At the PBE+D3(BJ) level, a 2D sheet of hexagonal GaTe (#194) (1 layer thick) shows an ionization potential (IP) of 5.32 eV. In the lab, GaTe (C2/m) shows an ionisation energy of 4.95 eV.

According to DFT (PBEsol), TiGeO$_4$ (#65) has a formation energy from the elements of -2.43 eV/atom.

At the r2SCAN meta-GGA level, wurtzite SnC (P63mc) shows a highest Gamma-point phonon wavenumber of the calculated cell of 647.5 cm^-1.

According to DFT (PBEsol), La substituting for Sr in BaSrTi2O6 (Cm) (1 in 4) has a computed largest energy gap near the Fermi level of 2.037 eV and a computed energy of the lowest unoccupied state relative to the highest occupied state of 0.000 eV. As measured, Ba0.5Sr0.5TiO3 (alloy, Pm-3m) has an optical gap of 3.96 eV (film).

According to DFT (PBE), BiCrO$_3$ (#155) has an electron band mass of 1.27 m0.

According to vdW-DF-cx, a 2D sheet of TiOBr (#59) (1 layer thick) has a vacuum work function of 4.71 eV.

At the r2SCAN meta-GGA level, Hg$_7$S$_2$Te$_5$ (#8) shows a V/N of 32.6 Å³/atom.

According to r2SCAN meta-GGA, Lu$_3$Pt$_3$In$_2$Sn (#38) has a formation energy from the elements of -1.12 eV/atom.

According to MACE-MPA-0 (machine-learned potential), a phosphorus-for-arsenic substitution ($\mathrm{P_{As}}$) (site 1 of 2) in TiP-type ZrAs (1 out of 16) has a substitution energy of -0.63 eV.

According to SevenNet-0 (machine-learned potential), Sc3In2N5 (R-3m) has a bulk modulus B of 172 GPa.

According to DFT-LDA, Co$_6$MoSi$_6$(10$\bar{1}$1) surface (#191) (thickness t = 11.0 Å) (remark: doubtful: it includes the strain energy of another functional's geometry) has a surface energy per unit area of 2.73 J/m^2.

According to DFT (PBE), InGaO$_3$ (#194) has a computed largest energy gap near the Fermi level of 1.335 eV and a computed energy of the lowest unoccupied state relative to the highest occupied state of 1.335 eV. In the lab, InGaO3 (β-Ga2O3 type, C2/m) shows a band gap of 3.3 eV (approximate).

According to PBE+D3(BJ), the (001) surface of rock-salt CaO (Fm-3m) (9.6 Å film) (remark: doubtful) has a computed band gap of 3.63 eV. In the lab, bulk CaO (NaCl type, Fm-3m) shows a band gap of 7.0 eV (approximate value).

At the DFT (PBEsol) level, Ag$_3$PS$_4$(100) surface (#31) (thickness t = 7.5 Å) shows a surface energy per unit area of 0.30 J/m^2.

According to MACE-MPA-0 (machine-learned potential), α-quartz GeO$_2$ (#154) has a V/N of 14.4 Å³/atom. When it is measured, the volume is 13.54 Å³/atom (298 K, diffraction).

At the DFT (PBEsol) level, a (11$\bar{2}$0)-oriented slab of MgCdS$_2$ (roughly 8 Å in thickness, corresponding to a {110} face of the cubic parent) shows an a-axis length of 7.012 Å, a b-axis lattice constant of 7.041 Å, an average nearest-neighbor distance of 2.417 Å and a thickness excluding van der Waals radii of 6.578 Å.